## NSe2O (P-1), at 0.5 GPa
r2SCAN+rVV10 results
theoretical min. direct gap: 1.405 eV

## Cl6HfRb2 (R-3)
DSH results
theoretical min. direct gap: 7.396 eV

## SrVNO2 (Ima2)
DD-RSH-CAM+SOC results
theoretical min. direct gap: 3.680 eV

## CuPt-ordered Ga0.5Al0.5As
revM06 results
theoretical min. direct gap: 3.180 eV

## CsIrTe2 (R-3m), +0.75% [0001] uniaxial strain
r2SCAN+D3(BJ)-ATM results
theoretical min. direct gap: 1.253 eV

## ordered Mg0.5Hg0.5Se (C2/m)
GW (G₀W₀@PBEsol) results
theoretical min. direct gap: 2.154 eV

## GeRb2SeTe (P21/m), keeping the K2GeSeTe lattice
HSE06 results
theoretical min. direct gap: 1.687 eV

## CSi (Imm2), biaxially strained by -1.6% in the (100) plane
PBEsol results
theoretical min. direct gap: 1.455 eV
experimental value: unstrained CSi (3C, F-43m): smallest direct gap = 6.0 eV (298 K)

## Cs2LaBiS4 (P2/m), on the lattice of Cs2LaBiSe4
HSE06 results
theoretical min. direct gap: 2.547 eV

## Bi4MgO8 (P-1), biaxially strained by -2% in the (001) plane
GW (G₀W₀@HSE06) results
theoretical min. direct gap: 2.678 eV

## PdTeO3 (P21/m), +1% biaxial strain in the (001) plane, other dimensions held
GW (G₀W₀@r2SCAN) results
theoretical min. direct gap: 2.222 eV

## Ag2PbCl4 (C2/m)
HSE06 results
theoretical min. direct gap: 4.060 eV

## Ba2H3Br (P-3m1), +1.5% shear strain between [11-20] and [1-100]
PBEsol results
theoretical min. direct gap: 2.402 eV

## InN5Sc3Y (R3m)
HSE06 results
theoretical min. direct gap: 2.406 eV

## C4HfSi3 (P-4m2)
HSE06 results
theoretical min. direct gap: 1.748 eV

## Mg2O3Zn (P3m1), P = 12 GPa
HSE06 results
theoretical min. direct gap: 4.375 eV

## FIO2 (Cc), biaxially strained by +2% in the (010) plane
DD-r2SCANH results
theoretical min. direct gap: 4.542 eV

## ordered Mg0.25Hg0.25Zn0.5Se (P-4m2), biaxially strained by -1.5% in the (001) plane
WC results
theoretical min. direct gap: 0.868 eV

## BiSbSeTe2 (P2/m), +0.75% [010] uniaxial strain
HSE06+D3(BJ) results
theoretical min. direct gap: 0.183 eV
strain energy Es: 0.345 meV/atom
applied uniaxial stress (σ > 0 for tension): 0.506 GPa

## H4PdSr2 (I4/mmm), keeping the Ca2PdH4 lattice
LAK results
theoretical min. direct gap: 1.592 eV

## Hf2S6Ti (C2/m)
HSE06 results
theoretical min. direct gap: 1.365 eV

## InNbO4 (F-43m)
LDA results
theoretical min. direct gap: 4.351 eV

## cubic AlN (F-43m), +4.5% axial strain along [001] at fixed cross-section
GW (G₀W₀@HSE06) results
theoretical min. direct gap: 5.956 eV
experimental value: AlN (F-43m): smallest direct gap = 5.93 eV (film, spectroscopic ellipsometry)

## S2Te (R-3m), +1.2% [11-20] uniaxial strain
rev-vdW-DF2 results
theoretical min. direct gap: 0.329 eV

## S4SnTi (P-3m1)
r2SCAN+D3(BJ) results
theoretical min. direct gap: 0.839 eV

## ordered Hf0.5Zr0.5GeO4 (Cm), keeping the HfTiGe2O8 lattice
HSE06 results
theoretical min. direct gap: 6.038 eV

## HfO4Si (P63mc), keeping the TiSiO4 lattice
HSE06 results
theoretical min. direct gap: 6.460 eV

## BiBrCa2 (R-3m), -1% [0001] uniaxial strain
HSE06 results
theoretical min. direct gap: 1.174 eV
strain energy Es: 0.279 meV/atom
applied uniaxial stress (σ > 0 for tension): -0.266 GPa

## ordered In0.4Al0.6N (R3m), biaxially strained by +1% in the (0001) plane
v2-sregTM results
theoretical min. direct gap: 1.122 eV

## AlCdCuTe3 (Cm)
HSE06 results
theoretical min. direct gap: 1.459 eV

## CaAl2O4 (P21/m), +1.6% biaxial strain in the (001) plane, other dimensions held
PBEsol results
theoretical min. direct gap: 4.997 eV

## chalcopyrite GeP2Zn (I-42d), biaxially strained by +3.6% in the (001) plane
DD-RSH-CAM results
theoretical min. direct gap: 1.560 eV
experimental value: unstrained GeP2Zn (chalcopyrite, I-42d): smallest direct gap = 2.37 eV (298 K)